Within a Pourbaix diagram (r²SCAN+rVV10, with tabulated energies of ions and oxides), ordered ZnTe₀.₅Se₀.₅ in R3m (pH: 7) is found to have an aqueous decomposition free energy ΔG_pbx at 1.23 V and pH 7 of 2.78 eV/atom, a dissolved plus gaseous atom fraction on an O- and H-free basis (pH = 7, E = 1.23 V) of 33 % and a volume of O-bearing solid corrosion products normalized to the volume of material consumed (pH 7, 1.23 V) of 0.7.